Computed values

compound	symmetry	system	theory	volume [Å^3/atom]	experiment
CoTiGe	P6_3/mmc	-	DFT-HSE06	13	-
Ag4Ni5	I4/m	-	EAM (force field)	14	-
Cd2SnO4	Fddd	-	SG4	14	Cd2SnO4 (Pbam): volume 12.51 Å³/atom (diffraction)
CS2 (carbon bisulfide)	Cmce	at 0.5 GPa	rev-vdW-DF2	24	-